formula & space group & functional & result & measured \\
\hline
InAl$_2$As$_3$ & Cc & the RPA on the bulk modulus (on r²SCAN's orbitals) & RPA bulk modulus 70.7 GPa & - \\
orthorhombic CuGeO$_3$ & - & r²SCAN+U+rVV10 & calculated minimum direct energy gap 2.66 eV & CuGeO3 (dehydrated dioptase type, R-3): band gap = 3.47 eV (powder, 300 K, UV-VIS reflectance) \\